Computed values

crystal & space group & case & experiment & functional & result \\
\hline
ZnMg5S3Se3 & R3 & - & - & AM05 & theoretical bandgap energy 2.52 eV \\
BCl & P4_2/nmc & at 2 GPa & BCl (P42/nmc) at ambient pressure: volume 22.29 Å³/atom (diffraction) & DFT (LDA) & atomic volume 17.3 Å3/atom \\
AgBSe2 & Cc & at 4 GPa & - & hybrid DFT (HSE06) & theoretical bandgap energy 1.33 eV \\
In4NP3 & R3m & - & - & rev-vdW-DF2 & D(E) averaged from about 0.2 eV below to about 0.2 eV above E_F 0.065 states/eV per atom \\
NaBeSb & P4/nmm & - & - & hybrid DFT (HSE06) & theoretical bandgap energy 1.04 eV \\
calcium fluorotitanate & Fm-3m & - & CaTiF6 (R-3m): volume 16.99 Å³/atom (diffraction) & PET-MAD-S 1.6+D3(BJ) (machine-learned potential) & atomic volume 17.4 Å3/atom \\
MgScRh4 & F-43m & on the lattice of MgLaRh4 & - & optB88-vdW & D(E) averaged from about 0.2 eV below to about 0.2 eV above E_F 0.865 states/eV per atom \\
HgCd3S3Se & Pm & - & - & DFT (PBEsol) & Debye temperature from elastic wave velocities 191.1 K \\
diindium sulfide & Cmcm & -3% biaxial strain in the (001) plane & - & PET-OMat-S (machine-learned potential) & minimum optical phonon frequency ω_min at the Γ point (imaginary modes negative) -26.79 cm⁻¹ \\
WGeSi & C2/c & - & - & DFT (PBEsol) & bulk modulus K 209 GPa \\
AuSc2Ga & Fm-3m & - & - & DFT (LDA) & atomic volume 18.1 Å3/atom \\
Mg2CaI6 & C2/m & - & - & HSE06+D3 & average nearest-neighbor distance at the 6-coordinate Ca site 3.108 Å \\